First-principles data

Q: What does LDA give for SnZn3 (Pm-3m) (on the lattice of SnNi3)?
A: The bulk modulus is 347 GPa.

Q: What does PBEsol+SOC give for UCu2P2O10 (C2/m)?
A: The largest spin moment on one atom is 0.600 μB and the largest orbital moment on one atom, in size is 0.050 μB.

Task: estimate the WC result for Na2MnF6 (P-31m) (in the ferromagnetic phase).
Answer: calculated band gap 2.38 eV

Task: estimate the PBEsol+DMFT result for Fe3CoAl4 (P4/mmm) (P = 4 GPa).
Answer: largest lasting moment of a d shell in the paramagnet 0.558 μB, largest instantaneous moment of a d shell 1.700 μB and mass enhancement of the quasiparticles 1.647

Q: What does HSE give for FeCo2PtN (P4/mmm) ((001)-plane biaxial strain: +2%, cell clamped out of plane)?
A: The density of states within about 0.2 eV of the Fermi level is 0.194 states/eV per atom, the spin polarisation near the Fermi level is -54.02 % and the largest spin moment on one atom is 3.298 μB.

Q: What does GLLB-SC give for SbI3 (P-31m)?
A: The calculated smallest direct gap is 2.839 eV.
As measured, SbI3 (R-3) has a band gap of 2.3 eV.

Task: estimate the PBEsol+DMFT result for NbS2 (R-3m).
Answer: largest lasting moment of a d shell in the paramagnet 0.172 μB, largest instantaneous moment of a d shell 1.675 μB and mass enhancement of the quasiparticles 1.115

Task: estimate the r²SCAN result for Ca3Fe2O5F2 (I4/mmm).
Answer: spin polarisation near the Fermi level -56.48 % and largest spin moment on one atom 3.918 μB

Task: estimate the GGA-PBEsol result for HfPd4Ga3 (R-3m).
Answer: formation energy -0.65 eV per atom

Task: estimate the MS-PBEl result for Co2Pt (Cmcm).
Answer: net magnetic moment 1.34 μB per atom

Task: estimate the r²SCAN result for PuGa2 (P6/mmm).
Answer: density of states within about 0.2 eV of the Fermi level 0.924 states/eV per atom, mean Fermi velocity 2.472 10⁵ m/s, spin polarisation near the Fermi level 47.11 % and largest spin moment on one atom 5.317 μB

Q: What does GGA-PBEsol give for Cr2Pd3Pt5 (Pm) (NSP calculation)?
A: The density of states within about 0.2 eV of the Fermi level is 1.151 states/eV per atom and the energy relative to the ferromagnetic start is 62.28 meV per Cr atom.

Task: estimate the PBEsol+D3 result for ordered In0.25Al0.75P (Amm2).
Answer: hole mass (harmonic mean over directions) 0.295 m_e

Task: estimate the GGA-PBEsol result for Sr2Bi2O2Se3 (C2/m) (+3% (001) biaxial strain) (remark: doubtful).
Answer: hole mass (harmonic mean over directions) 0.357 m_e

Task: estimate the GGA-PBEsol result for Ti3Se4 (C2/m) (+3.6% shear strain between [010] and [001]) (remark: doubtful).
Answer: largest spin moment on one atom 0.107 μB

Task: estimate the MACE-MPA-0 (machine-learned potential) result for BaSrLaRuO6 (F-43m) (remark: not the ground state).
Answer: formation energy -2.48 eV per atom

Q: What does SevenNet-l3i5 (machine-learned potential) give for PbSO3 (P21/m)?
A: The volume is 15.6 Å³ per atom.
Experimentally, it has a volume of 14.77 Å³/atom (diffraction).

Task: estimate the DD-r²SCANH result for PbH3Br (Cmc21).
Answer: calculated band gap 5.34 eV

Task: estimate the PET-OMat-S (machine-learned potential) result for Ba2Mg2Sb3 (C2/m) (ε_[001] = -0.5%, uniaxial).
Answer: volume 35.0 Å³ per atom

Q: What does GGA-PBEsol give for Cd4SnSiO8 (P2/m)?
A: The formation energy is -1.56 eV per atom.

Task: estimate the r²SCAN+rVV10 result for Ta7Cr (I4/mmm).
Answer: density of states within about 0.2 eV of the Fermi level 1.180 states/eV per atom

Task: estimate the rev-vdW-DF2 result for HNiSe2 (Pmn21) (using the HNiS2 cell parameters).
Answer: reflectance at 589 nm 53.79 %, refractive index at 589 nm 2.145, extinction coefficient at 589 nm 2.946, refractive index at 193 nm 1.603 and extinction coefficient at 193 nm 1.093

Task: estimate the r²SCAN0 result for C4H10N4O2 (P-1).
Answer: calculated band gap 7.30 eV

Q: What does GGA-PBEsol give for FeCo2B (Pnma)?
A: The volume is 9.2 Å³ per atom.

Task: estimate the r²SCAN result for Zr2PtNiSi4 (Cmc21).
Answer: volume 15.8 Å³ per atom

Task: estimate the AM05 result for Cs2KYBr6 (Fm-3m) (+3.6% biaxial strain in the (001) plane).
Answer: calculated smallest direct gap 4.281 eV

Task: estimate the GGA-PBEsol result for LiBaPb3B3N6 (R-3m).
Answer: hole mass (harmonic mean over directions) 0.412 m_e

Task: estimate the GGA-PBEsol result for Mn2NiPdAl4 (Pmmm) (+1.5% (001) biaxial strain).
Answer: net magnetic moment 0.52 μB per atom

Task: estimate the rev-vdW-DF2 result for InGa5Te3Se3 (Cm) (+1% biaxial strain in the (001) plane).
Answer: mean electron effective mass 0.15 electron masses

Q: What does GGA-PBEsol give for LuCoGa5 (P4/mmm) (+1.6% uniaxial strain along [110])?
A: The volume is 16.3 Å³ per atom.

Task: estimate the r²SCAN+rVV10 result for ZrSn2S4Se2 (C2/m).
Answer: volume 24.2 Å³ per atom

Task: estimate the r²SCAN result for ordered Sn1.5Ge1.5C (R3m).
Answer: volume 19.5 Å³ per atom